## wurtzite indium phosphide
DFT-LDA results
volume: 25 Å³/atom
experiment: InP (F-43m): volume = 25.41 Å³/atom (diffraction)

## cubic ordered PbTe0.75S0.25 (Pm-3m)
GGA-PBEsol results
volume: 32 Å³/atom

## tetragonal YNi2B2C (yttrium nickel borocarbide) (I4/mmm)
GGA-PBE results
volume: 11 Å³/atom

## Mo3InSe3 (P63/m)
CHGNet 0.3.0 (machine-learned potential) results
volume: 23 Å³/atom

## cubic Al2NiFe (Fm-3m)
EAM (force field) results
volume: 13 Å³/atom

## tetragonal Li2TiF6 (lithium hexafluorotitanate) (P42/mnm)
r2SCAN+D3(BJ)-ATM results
volume: 10 Å³/atom
experiment: volume = 10.64 Å³/atom (diffraction)

## monoclinic Ti4CN3 (C2/m)
PET-OMat-S (machine-learned potential) results
volume: 10 Å³/atom

## SnSi3Ge4 (Cm)
PET-MAD-S 1.6 (machine-learned potential) results
volume: 23 Å³/atom

## monoclinic SeS (selenium monosulfide) (P2)
PBE+D3(BJ) results
remark: doubtful
volume: 24 Å³/atom

## Sn4S5TeSe2 (Cm)
MACE-MPA-0 (machine-learned potential) results
volume: 26 Å³/atom

## orthorhombic Nb6AsP5 (Imm2)
SevenNet-l3i5 (machine-learned potential) results
volume: 16 Å³/atom

## monoclinic LiNCO (Cm)
GGA-PBE results
volume: 11 Å³/atom

## 1T-hafnium diselenide
PBE+D3(BJ) results
volume: 24 Å³/atom

## tetragonal ordered Si0.5Ge0.5O2 (I41md)
SevenNet-0 (machine-learned potential) results
volume: 9 Å³/atom

## hafnon (hafnium silicate)
DFT-LDA results
volume: 10 Å³/atom
experiment: volume = 10.73 Å³/atom (diffraction)

## δ′-dititanium nitride (I41/amd)
PET-OMat-S (machine-learned potential) results
volume: 13 Å³/atom
experiment: volume = 12.58 Å³/atom (diffraction)

## alpha-quartz GeO2 (P3121)
MACE-MPA-0 (machine-learned potential) results
volume: 14 Å³/atom
experiment: volume = 13.54 Å³/atom (298 K, diffraction)

## hexagonal Rh3W (P63/mmc)
GGA-PBEsol results
volume: 14 Å³/atom
experiment: volume = 14.00 Å³/atom (diffraction)

## trigonal NiFe2 (P-3m1)
MACE-MPA-0 (machine-learned potential) results
volume: 12 Å³/atom

## monoclinic ordered AgAl0.5Ga0.5O2 (P2/m)
SevenNet-l3i5 (machine-learned potential) results
volume: 12 Å³/atom

## 1T-platinum diselenide
optB88-vdW results
volume: 22 Å³/atom
experiment: volume = 20.18 Å³/atom (diffraction)

## monoclinic ordered Ga2S1.5Te1.5 (Cm)
PBE+D3(BJ) results
volume: 23 Å³/atom

## monoclinic CoIrSi2 (P21)
PET-OMat-S+D3(BJ) (machine-learned potential) results
volume: 12 Å³/atom

## wurtzite AlAs (P63mc)
GGA-PBE results
volume: 23 Å³/atom
experiment: AlAs (F-43m): volume = 22.67 Å³/atom (diffraction)

## monoclinic ordered ZnS0.75Se0.125Te0.125 (Cm)
GGA-PBE results
volume: 22 Å³/atom

## PdPt3Ge2Si2 (Pm)
MACE-MPA-0 (machine-learned potential) results
volume: 16 Å³/atom

## orthorhombic Al2In4B2Sb3As5 (Amm2)
MACE-MPA-0 (machine-learned potential) results
volume: 26 Å³/atom

## monoclinic Ga3InAl2P6 (Cm)
GFN1-xTB (tight binding) results
volume: 23 Å³/atom

## rhombohedral BiSbS3 (R3m)
PET-OMAD-S+D3(BJ) (machine-learned potential) results
volume: 23 Å³/atom

## Zr2TiSnN4Cl4 (Fmm2)
PBE+D3(BJ) results
volume: 19 Å³/atom

## wurtzite magnesium sulfide (P63mc)
MACE-MPA-0 (machine-learned potential) results
volume: 23 Å³/atom
experiment: MgS (Fm-3m): volume = 17.61 Å³/atom (diffraction)

## gamma-CsPbI3 (Pnma)
PET-OMAD-S (machine-learned potential) results
volume: 44 Å³/atom
experiment: volume = 44.39 Å³/atom (293 K, diffraction)